Calculated properties

Q: What does r²SCAN+D3(BJ) give for a neutral S antisite on the Sn site in SnZrS$_{3}$Se (P3m1) (24-atom supercell, referenced to the pure elements)?
A: The formation energy is 3.2 eV.

Task: estimate the r²SCAN result for anatase-type SnO$_{2}$(100) surface (film thickness 6.0 Å).
Answer: calculated smallest direct gap 1.879 eV
In the lab, bulk SnO2 (P42/mnm) shows a band gap of 3.6 eV (300 K, optical).